DFT results

Na3InI5Cl (space group P1) by GGA-PBEsol (remark: doubtful) -> hole effective mass (harmonic mean over directions) 1.052 m0
GaZnHfMg (space group Pmmm, #47), keeping the MgTiZnGa lattice by SCAN+rVV10 -> calculated energy band gap 0.00 eV
NbVO<sub>5</sub> (space group P4/nmm, #129) by evGW0@r²SCAN -> calculated energy band gap 3.58 eV
Sr2Ni3 (space group P-3m1) by r²SCAN -> lowest optical phonon frequency at Γ (imaginary shown as negative) 47.83 cm⁻¹
RbLiSnCl6 (space group P312), +1.6% biaxial strain in the (0001) plane by HSE -> V/N 31.2 Å³/atom
PbSr<sub>3</sub>O<sub>4</sub> (space group Amm2, #38), biaxially strained by +4.5% in the (100) plane by GGA-PBEsol -> E<sub>strain</sub> 30.12 meV atom⁻¹, average in-plane stress (σ<sub>xx</sub> + σ<sub>yy</sub>)/2 (tensile > 0) 5.412 GPa
Ca2Sn3As (space group Cm) by HSE -> calculated energy band gap 0.00 eV
NiCoPd<sub>2</sub>Ca<sub>2</sub>P<sub>4</sub> (space group C222, #21) by PET-OMat-S (machine-learned potential) -> V/N 15.7 Å³/atom
Fe<sub>3</sub>Se<sub>4</sub> (space group Fd-3m, #227) by r²SCAN (remark: not the ground state) -> net magnetic moment μ 1.41 μB/atom; vs experiment: Fe3Se4 (C2/m): saturation moment per atom = 0.1671 μB (powder, experimental value quoted from Tewari 2020)
Sn<sub>2</sub>AgCdSr (space group I-4m2, #119) by r²SCAN+D3(BJ) -> calculated energy band gap 0.00 eV
GeSn<sub>2</sub>C<sub>3</sub> (space group P3m1, #156) by GGA-PBEsol -> elastic tensor component C<sub>13</sub> 57.99 GPa, elastic tensor component C<sub>33</sub> 340.5 GPa, elastic tensor component C<sub>44</sub> 85.86 GPa, Voigt-Reuss-Hill Poisson ratio ν<sub>VRH</sub> 0.222, calculated Vickers hardness (empirical relation) 15.11 GPa, longitudinal wave speed c<sub>L</sub> in a polycrystal 6.531 km/s
SrCaCu2 (space group Fm-3m) by r²SCAN (remark: without LO-TO splitting) -> maximum zone-center phonon frequency (no LO-TO splitting) 173 cm⁻¹
ordered Na<sub>0.5</sub>K<sub>1.5</sub>S (space group P-4m2, #115) by AM05 -> V/N 31.2 Å³/atom
MoNa<sub>2</sub>F<sub>5</sub> (space group P4/mmm, #123) by DSH (remark: not the ground state) -> maximum local spin moment 2.652 μB
HfNb<sub>5</sub> (space group C2/m, #12), -1.5% strain along the [100] axis, no transverse cell relaxation by GGA-PBEsol -> DOS within ~0.2 eV of E<sub>F</sub> 1.511 states/eV per atom, E<sub>strain</sub> 2.615 meV atom⁻¹, tension-positive uniaxial stress -3.256 GPa
Ga<sub>2</sub>ScN<sub>3</sub> (space group Imm2, #44) by PET-OMAD-S (machine-learned potential) (remark: without LO-TO splitting) -> maximum zone-center phonon frequency (no LO-TO splitting) 624 cm⁻¹
ordered Hg<sub>0.25</sub>Mg<sub>0.75</sub>Te<sub>0.75</sub>Se<sub>0.25</sub> (space group Pm, #6) by r²SCAN -> average distance between Te and its 4 nearest neighbours 2.794 Å, average distance between Se and its 4 nearest neighbours 2.664 Å
SnPAsO<sub>6</sub> (space group P312, #149), keeping the SnVAsO<sub>6</sub> lattice by HSE (remark: doubtful) -> calculated minimum direct band gap 1.708 eV
CuIr<sub>2</sub>Ti (space group I4/mmm, #139) by PBEsol+DMFT -> long-time d-shell moment in the paramagnet (maximum over sites) 0.065 μB, maximum equal-time d-shell moment 1.549 μB, quasiparticle mass enhancement factor m*/m<sub>b</sub> 1.027
CuLa<sub>2</sub>O<sub>2</sub> (space group I4/mmm, #139), keeping the La<sub>2</sub>ZnO<sub>2</sub> lattice by GGA-PBEsol (remark: doubtful) -> ab-plane electron-phonon resistivity at 300 K 49.31 μΩ cm, average distance an electron travels between collisions at 300 K 4.458 nm
Bi<sub>3</sub>Pb<sub>2</sub>K<sub>4</sub>Sb (space group Cm, #8) by r²SCAN -> density 5.040 g cm⁻³, mean distance to the closest neighbouring atom 3.239 Å, lattice constant a 16.49 Å, unit-cell parameter b 7.762 Å, lattice parameter c 7.634 Å, angle between the a and c axes of the conventional cell 117.2 °
ordered ZnSe<sub>0.5</sub>Te<sub>0.5</sub> (space group P3m1, #156) by SG4 -> V/N 25.1 Å³/atom
Ga (space group P-1, #2) by WC -> DOS within ~0.4 eV of E<sub>F</sub> 0.368 states/eV per atom
SnO (space group Pca21), at 4 GPa by r²SCAN+rVV10 (remark: doubtful: the cell's symmetry or starting geometry may have kept it from a lower structure) -> longest Sn bond length in the first coordination shell 2.256 Å, volume change -15.70 %